First-principles data

GaSb, doped with 10^19.65 cm⁻³ Zn and 10^17.55 cm⁻³ Te, grown at 400 °C with anion share 1 and 10^−1 bar of hydrogen, annealed at 400 °C by VASP (PBEsol with hybrid band edges) (remark: in holes, at the solubility limit) -> log10 doping limit (cm⁻³) 20.21
Sc6WO12 (space group R-3) by r²SCAN with spin-orbit coupling -> r²SCAN band gap including spin–orbit coupling 3.56 eV
Rb2Cd2O3 (space group C2/m, #12) by r²SCAN+rVV10 -> magnetic moment per atom 0.0 Bohr magnetons per atom
BaIrBe2 (space group P6/mmm, #191) by r2SCAN -> mass density 6.99 g/cc, cohesive energy (E_coh) 4.40 eV/atom, DOS at the Fermi level 0.58 per eV per atom
ThSn2O4 (space group I4/mmm, #139) by vdW-DF-cx -> theoretical Eg (freestanding monolayer) 2.19 eV
NaBiS2 (space group R-3m) by HSE06 -> theoretical Eg 2.1 eV [measured: NaBiS2 (alloy, Fm-3m): band gap 1.4 eV (nanostructure, optical absorption)]
Bi2ZnTiO6 (space group I4mm, #107) by HSE06 -> theoretical smallest direct band-gap energy Eg,dir 3.78 eV
KIr2Sb2 (space group I4/mmm, #139) by r2SCAN -> mean atomic volume 25 A^3/atom
Ag2CdGa2S5 (space group P21) by r2SCAN -> mass density 4.66 g/cc, decomposition energy (negative if stable) 11 meV per atom, cohesive energy (E_coh) 3.38 eV/atom
LiCaRu4As4 (space group P4mm, #99) by r2SCAN -> E_f -0.4 eV/atom
CeOs4P3 (space group P4/mmm) by r2SCAN -> mean atomic volume 16 A^3/atom
LaIrZnSn2 (space group P4/nmm, #129), (001) surface plane by learned potential, on a structure that it relaxed and DFT didn't -> carbon adatom adsorption energy Ead predicted by an ML potential on its own relaxed structure 3.44 eV, ΔE_ads of CH3 (ML potential for both geometry optimisation and energy) 0.70 eV, difference in adsorption energies (C minus CH3) from geometry optimisation with a machine-learned force field 2.75 eV
2H-PbI2, (10-13) surface plane by rev-vdW-DF2 -> specific surface energy 0.2 J/m2
MoSe2, doped with 10^20.7 cm⁻³ Nb, grown at 1100 °C with anion share 0.72 and 10^−4 bar of hydrogen, annealed at 675 °C by our DFT code (r²SCAN) (remark: in holes, at the solubility limit) -> log10 doping limit (cm⁻³) 21.01
Cu2Ge5Te4Se8 (space group I-4, #82), (001) surface plane by r2SCAN -> specific surface energy 0.4 J/m2
LaRhAs (space group P4/nmm, #129) by r²SCAN+rVV10 -> largest atom-resolved magnetic moment 0.54 μB, saturation magnetic polarisation Js 0.17 T, magnitude of the spin polarisation P at the Fermi energy 11 %, energy of the lowest non-ferromagnetic order relative to the ferromagnetic state 14 meV per magnetic atom